Calculated properties

r²SCAN gives post-perovskite MgGeO3 (Cmcm) (-2% biaxial strain in the (100) plane) a V/N of 8.8 Å³/atom. Experimentally, unstrained MgGeO3 (C2/c) has a volume of 10.88 Å³/atom (293 K, diffraction).
rVV10 gives C9H6FeO8 (P-1) (P = 0.5 GPa) a lowest zone-centre optic mode frequency (negative when imaginary) of 37.45 cm^-1.
MACE-MPA-0 (machine-learned potential) predicts that Pd5AuSn4 (Immm) has a bulk modulus B_0 of 98 GPa.
r²SCAN predicts that SiCoGe (Pnma) has an E_form of 0.02 eV per atom.
rMS-RPBEl gives CeZnCd (P-62m) (remark: doubtful: it includes the strain energy of another functional's geometry) an E_form of -0.24 eV per atom.
GGA-PBEsol gives BaMgTe2 (P4/mmm) a lowest zone-centre optic mode frequency (negative when imaginary) of -99.62 cm^-1.
GGA-PBEsol gives Ni3Mn3Ga2 (Pmmm) (remark: not the ground state) a density of states N(E) averaged over approximately E_F ± 0.2 eV of 0.854 states/eV per atom, a spin polarisation near the Fermi level of -6.08 %, an isotropic shear modulus μ (Hill approximation) of 65.42 GPa, a Young's modulus E in the Hill approximation of 172.4 GPa, a maximum spin magnetic moment on a single atom of 3.048 Bohr magnetons and a Poisson's ratio ν_H in the Hill approximation of 0.318.
DFT-LDA predicts that TiMoTaSe6 (P3m1) has a V/N of 19.6 Å³/atom.